DFT results

* cubic antiperovskite K3OI: DFT-r2SCAN total magnetic moment per atom 0.00 Bohr magnetons per atom
* Tm-Mg-Pd-Sn compound TmMg7Pd8Sn8 (F-43m): DFT-r2SCAN (remark: 4f moments left out) total magnetic moment per atom 0.00 Bohr magnetons per atom
* ZnSeS2 (Ama2): DFT-r2SCAN bulk modulus 41 GPa
* Ga3Rh5O12 (gallium rhodium oxide) (P1): DFT-r2SCAN heat of formation -1.29 eV atom⁻¹
* Li4Nd3Ge4 (lithium neodymium germanide) (Immm), (411)-oriented surface: DFT-r2SCAN surface energy per unit area 1.12 J/m^2
* LaB3O6 (C2/c), temperature: 300: Boltzmann equation in PET-MAD, on a structure that the potential relaxed and DFT didn't off-diagonal fraction κ_OD/κ_L at 300 K (phonon Boltzmann transport, MLFF) 10.10 %, Γ_4ph/Γ_total of heat-carrying modes (300 K, BTE, ML potential) 11.6 %, phonon MFP at 50% of cumulative κ_L at 300 K from the Boltzmann transport equation with an MLIP 6.8 nm, aa component of the lattice thermal conductivity tensor at 300 K (phonon Boltzmann equation, ML interatomic potential) 5.83 W m-1 K-1, κ_L along b at 300 K (BTE, MLIP) 2.22 W m-1 K-1, phonon thermal conductivity along the c axis at 300 K from the BTE with an ML potential 2.74 W m-1 K-1
* PdAuAl2 (Fm-3m): DFT-r2SCAN total magnetic moment per atom 0.00 Bohr magnetons per atom
* SrZn2(AsO4)2 (P2_1/c): DFT-r2SCAN heat of formation -1.88 eV atom⁻¹
* W4Re3CN2 (P3m1): DFT-r2SCAN ρ 18.19 g/cm^3, ΔE vs. competing phases 19 meV/atom, energy of cohesion 7.39 eV atom⁻¹, density of states at the Fermi level 0.33 per eV per atom
* Ba5Bi6O18 (barium bismuth oxide) (C2/m): DFT-r2SCAN cell volume per atom 16.6 Å^3/atom
* Sr3V2O8 (R-3m), (10-11) surface: DFT-r2SCAN surface energy per unit area 0.74 J/m^2
* delta-AlO(OH) (Pmn2_1): DFT-r2SCAN bulk modulus 172 GPa [experiment: bulk modulus = 152 GPa (powder, static compression)]
* NiS (nickel sulfide) (P2_13): DFT-PBEsol ρ 5.20 g/cm^3, ΔE vs. competing phases 61 meV/atom, density of states at the Fermi level 1.00 per eV per atom [experiment: NiS (phase not stated): density = 5.5 g/cm³ (298 K, hexagonal)]
* paraelectric LiNbO3: DFT-HSE06 theoretical VBM–CBM gap 3.98 eV [experiment: LiNbO3 (R3c): optical gap = 3.7 eV (298 K)]
* Li2Sr2Ca2Ge2Te4Se3 (P1): r²SCAN+rVV10 cell volume per atom 27.5 Å^3/atom
* La2ZnO2 (lanthanum zinc oxide) (I4/mmm): r²SCAN, for the best-conducting or the mean polarisation (remark: above a zero of ε1 at 1.94 eV that is too damped to count) first plasmon energy E_p (best-conducting or mean polarisation) 2.65 eV
* BeSiAs2 (P-4m2): DD-RSH-CAM with spin-orbit coupling theoretical VBM–CBM gap 1.20 eV
* K2LiVO4 (potassium lithium vanadium oxide) (P2_1/c): DFT-r2SCAN heat of formation -2.43 eV atom⁻¹
* 3R-AgAlO2: DFT-HSE06 theoretical VBM–CBM gap 2.84 eV [experiment: optical gap = 3.6 eV (powder, diffuse reflectance)]
* YPd2B2C (I4/mmm): DFT-r2SCAN ρ 7.33 g/cm^3, ΔE vs. competing phases 64 meV/atom, energy of cohesion 5.94 eV atom⁻¹, density of states at the Fermi level 0.47 per eV per atom
* ZnSn3O4 (zinc tin oxide) (Fm-3m): DFT-HSE06 heat of formation -1.23 eV atom⁻¹
* CdIn5S8 (F-43m): r²SCAN+rVV10 ρ 4.79 g/cm^3, ΔE vs. competing phases 37 meV/atom, energy of cohesion 3.55 eV atom⁻¹, density of states at the Fermi level 0.21 per eV per atom
* SrThP2 (strontium thorium phosphide) (R-3m): DD-RSH-CAM with spin-orbit coupling theoretical VBM–CBM gap 0.71 eV
* Cs6SBr (C2/m): optB86b-vdW total magnetic moment per atom 0.00 Bohr magnetons per atom